Simulation summary

Q: What does PBEsol give for TiPdGe (space group F-43m)?
A: The average electron effective mass is 1.12 m_0.

Task: estimate the HSEsol result for cubic Li3Ga (space group Fm-3m, No. 225) (-3.6% (110) biaxial strain, out-of-plane dimension fixed).
Answer: lowest zone-centre optic mode frequency (negative when imaginary) 223.3 cm-1

Task: estimate the HSEsol result for tetragonal IrRhPt10 (space group I4/mmm, No. 139) (at 1.5 gigapascals).
Answer: electronic density of states near the Fermi level (within about 0.4 eV) 1.078 states/eV per atom

Q: What does LDA give for B1 InN?
A: The volume per atom is 12.2 Å^3/atom.
In the lab, InN (P63mc) shows a volume of 15.39 Å³/atom (diffraction).

Q: What does r2SCAN give for orthorhombic Al4PAs3 (space group Pmm2, No. 25) (uniaxially strained by -4.5% along [001])?
A: The volume per atom is 21.9 Å^3/atom.

Task: estimate the r2SCAN result for orthorhombic Hf3NbTa4Ge4 (space group Amm2, No. 38).
Answer: electronic density of states near the Fermi level (within about 0.4 eV) 0.352 states/eV per atom and maximum zone-centre vibrational frequency of the computational cell 262.2 cm-1

Task: estimate the r2SCAN result for tetragonal AgCuSc2Se4 (space group I-4, No. 82) (at 4 gigapascals).
Answer: volume per atom 24.3 Å^3/atom

Task: estimate the PBEsol result for trigonal Al2AsSb (space group P3m1, No. 156).
Answer: enthalpy of formation -0.24 eV per atom

Task: estimate the PET-OMAD-S (machine-learned potential) result for monoclinic SrWO4 (space group P2/c, No. 13).
Answer: K_0 84 GPa
Experiment gives SrWO4 (scheelite, I41/a) a bulk modulus of 63 GPa (powder, ADXRD in diamond-anvil cell).

Task: estimate the HSE06 result for orthorhombic MgCd2S3 (space group Immm, No. 71).
Answer: calculated bandgap energy 1.65 eV

Task: estimate the r2SCAN result for monoclinic NbP2 (space group C2/m, No. 12) ((001)-plane biaxial strain: +1%).
Answer: volume per atom 16.3 Å^3/atom

Task: estimate the rVV10 result for InGa2PSb2 (space group Cm) (on the lattice of InGa2AsSb2).
Answer: calculated bandgap energy 0.00 eV

Task: estimate the LDA result for L12 Ni3Fe (space group Pm-3m, No. 221) (uniaxially strained by -2% along [110]).
Answer: magnetization M 1.14 μB per atom
When unstrained Fe0.25Ni0.75 (Pm-3m) is measured, the saturation moment per atom is 1.22 μB (single crystal, 300 K, atomically ordered, volume magnetization).

Q: What does r²SCAN+D3(BJ) give for rhombohedral RaSrO2 (space group R-3m, No. 166)?
A: The calculated bandgap energy is 2.89 eV.

Q: What does PBEsol give for hexagonal Zr2CdZn6 (space group P6/mmm, No. 191)?
A: The volume per atom is 16.5 Å^3/atom.

Q: What does PET-OMat-S (machine-learned potential) give for trigonal Be3Hg5S6Se2 (space group P3m1, No. 156)?
A: The K_0 is 54 GPa.

Task: estimate the PET-MAD-S 1.6 (machine-learned potential) result for AgAl2S3I (space group Cm).
Answer: enthalpy of formation -1.00 eV per atom

Q: What does SevenNet-l3i5 (machine-learned potential) give for orthorhombic Ru3Al2Si (space group Cmmm, No. 65) (remark: without LO-TO splitting)?
A: The highest phonon wavenumber at q = 0 (without LO–TO splitting) is 317 cm-1.

Task: estimate the PBEsol result for tetragonal SrLi2O2 (space group I4_1/amd, No. 141).
Answer: second-order elastic constant C33 178.1 GPa, second-order elastic constant C44 40.17 GPa, Poisson's ratio (Hill) 0.263, longitudinal sound speed in the polycrystalline material 6.155 km/s, speed of sound (shear waves, polycrystal) 3.491 km/s and Debye temperature from elastic wave velocities 486.1 K

Q: What does r2SCAN give for orthorhombic Ca2Mn4N2AsP (space group Amm2, No. 38) (remark: not the ground state; doubtful)?
A: The K_0 is 95 GPa.

Q: What does AM05+U give for tetragonal GdScCu2O2Te2 (space group P4mm, No. 99)?
A: The average electron effective mass is 0.99 m_0.

Task: estimate the HSE06 result for Rb2CdF2I2 (space group I4/mmm) (-0.5% biaxial strain in the (001) plane).
Answer: calculated bandgap energy 3.66 eV

Task: estimate the PBEsol result for V2S3 (space group R-3c) (remark: without LO-TO splitting).
Answer: highest phonon wavenumber at q = 0 (without LO–TO splitting) 442 cm-1

Task: estimate the r2SCAN result for cubic Cs2SnH6 (space group Fm-3m, No. 225).
Answer: calculated bandgap energy 2.22 eV

Task: estimate the r2SCAN result for monoclinic RbTlTeSe4 (space group Cm, No. 8).
Answer: density ρ 5.480 g/cm^3, average nearest-neighbor distance 2.731 Å, lattice parameter a 10.87 Å, b lattice parameter 8.694 Å, c lattice constant 5.210 Å and angle between the a and c axes of the conventional cell 115.5 °

Q: What does HISS give for trigonal Cr3Co4Ge2 (space group P-3m1, No. 164) (remark: doubtful: the cell isn't fully relaxed)?
A: The electronic density of states near the Fermi level (within about 0.2 eV) is 0.354 states/eV per atom, the spin polarization P close to the Fermi level is 12.37 % and the highest spin magnetic moment among all atomic sites is 3.784 μ_B.

Task: estimate the r2SCAN result for InAlSb2 (space group P3m1) (-0.75% biaxial strain in the (0001) plane).
Answer: calculated bandgap energy 0.86 eV

Task: estimate the PBEsol result for tetragonal Mg5Au (space group P4/mmm, No. 123).
Answer: electron-phonon resistivity at 300 K 6.8 uOhm cm

Q: What does PBEsol give for Zr5Sn (space group Cmmm)?
A: The K_0 is 104 GPa.

Q: What does HSE06 give for ZnC4H4SeS3 (space group P1)?
A: The calculated bandgap energy is 3.09 eV.

Task: estimate the HISS result for monoclinic Sr2Ca2Mg2Sb3As (space group Cm, No. 8).
Answer: calculated bandgap energy 1.59 eV

Task: estimate the HSE06 result for SrGe5Te6 (space group C2/m).
Answer: density ρ 5.817 g/cm^3, average nearest-neighbor distance 2.886 Å, lattice parameter a 7.605 Å, b lattice parameter 12.88 Å, c lattice constant 7.475 Å and angle between the a and c axes of the conventional cell 108.5 °